Calculated properties

Ag2ZnSiTe4 (I-4) by HSE06 => unit cell dimension a 6.343 Å, c 11.96 Å, calculated density 5.659 g cm⁻³, avg. NN distance r_NN 2.615 Å
Cs4Mg2Cd2Sb3P (Fmm2), at 1.5 GPa by HSE06 => unit cell dimension a 9.513 Å, lattice constant b 9.544 Å, c 17.44 Å, calculated density 5.039 g cm⁻³, avg. NN distance r_NN 3.077 Å, mean distance between the phosphorus site and the 4 closest atoms 2.697 Å
SnZrS4 (P-4m2, No. 115) by HSE06 => unit cell dimension a 7.358 Å, c 10.50 Å, calculated density 3.952 g cm⁻³, avg. NN distance r_NN 2.551 Å, shortest center-to-vertex distance in the S coordination polyhedron 2.544 Å, first-shell S bond distance (max.) 2.625 Å
Ag4TeSeS6 (P1) by r²SCAN => unit cell dimension a 6.585 Å, lattice constant b 6.645 Å, c 7.891 Å, calculated density 4.992 g cm⁻³, avg. NN distance r_NN 2.364 Å
ZnCdMg2O4 (Pm, No. 6), +1.6% [100] uniaxial strain by PBEsol => unit cell dimension a 5.405 Å, lattice constant b 3.313 Å, c 5.781 Å, calculated density 4.658 g cm⁻³, avg. NN distance r_NN 1.993 Å, shortest center-to-vertex distance in the Mg coordination polyhedron 1.933 Å
CS2 (P42/mnm, No. 136) by r2SCAN+D3(BJ) => unit cell dimension a 5.266 Å, c 5.820 Å, calculated density 1.566 g cm⁻³, avg. NN distance r_NN 1.551 Å; vs observed: CS2 (Cmce): density 1.554 g/cm³
In3GaSe4 (P3m1), -0.8% uniaxial strain along [11-20] by r2SCAN+D3(BJ) => unit cell dimension a 3.950 Å, c 16.75 Å, calculated density 5.382 g cm⁻³, avg. NN distance r_NN 2.596 Å, shortest center-to-vertex distance in the Se coordination polyhedron 2.515 Å, first-shell Se bond distance (max.) 2.628 Å
MoSrO3 (Imma, No. 74), (001) in-plane biaxial strain of -1.6% by r²SCAN => unit cell dimension a 5.525 Å, lattice constant b 7.813 Å, c 5.702 Å, calculated density 6.248 g cm⁻³, avg. NN distance r_NN 2.115 Å, shortest center-to-vertex distance in the Sr coordination polyhedron 2.675 Å; vs observed: unstrained MoSrO3 (perovskite, Pm-3m): density 6.12 g/cm³ (from unit-cell volume)
AlNiCoNb (F-43m, No. 216) by PBEsol => unit cell dimension a 5.901 Å, calculated density 7.678 g cm⁻³, avg. NN distance r_NN 2.555 Å
MnCuRb2Cl6 (P-3m1, No. 164) by r²SCAN => unit cell dimension a 7.018 Å, c 5.992 Å, calculated density 3.262 g cm⁻³, avg. NN distance r_NN 2.671 Å
WNbGe2Si2 (C2/m, No. 12), under 2.5 GPa pressure by r²SCAN => unit cell dimension a 8.732 Å, lattice constant b 3.282 Å, c 6.583 Å, calculated density 9.066 g cm⁻³, avg. NN distance r_NN 2.658 Å, shortest center-to-vertex distance in the Nb coordination polyhedron 2.711 Å
FeB-type MnB (Pnma) by r²SCAN => unit cell dimension a 5.487 Å, lattice constant b 2.956 Å, c 4.109 Å, calculated density 6.552 g cm⁻³, avg. NN distance r_NN 1.978 Å, shortest center-to-vertex distance in the B coordination polyhedron 1.798 Å; vs observed: a = 5.58, b = 2.98, c = 4.15 Å (room-temperature XRD, on the paper's own axes), density 6.45 g/cm³ (orthorhombic, 298 K)
Al2Co3B2 (Cmmm, No. 65) by PBEsol => unit cell dimension a 2.905 Å, lattice constant b 16.80 Å, c 2.740 Å, calculated density 6.269 g cm⁻³, avg. NN distance r_NN 2.106 Å
Ni2Mn (C2/m, No. 12), +2.25% [010] uniaxial strain by r²SCAN => unit cell dimension a 4.271 Å, lattice constant b 7.844 Å, c 2.554 Å, calculated density 8.304 g cm⁻³, avg. NN distance r_NN 2.489 Å, shortest center-to-vertex distance in the Mn coordination polyhedron 2.520 Å
Co4FeCr3 (I4/mmm, No. 139), (001) in-plane biaxial strain of -3% by PBEsol (remark: doubtful) => unit cell dimension a 3.357 Å, c 14.31 Å, calculated density 9.222 g cm⁻³, avg. NN distance r_NN 2.373 Å, shortest center-to-vertex distance in the Cr coordination polyhedron 2.373 Å, first-shell Cr bond distance (max.) 2.478 Å
Ga5InAl2As7Sb (Pm, No. 6), -1% [001] uniaxial strain by r²SCAN => unit cell dimension a 7.099 Å, lattice constant b 4.093 Å, c 13.48 Å, calculated density 5.011 g cm⁻³, avg. NN distance r_NN 2.471 Å, shortest center-to-vertex distance in the Ga coordination polyhedron 2.424 Å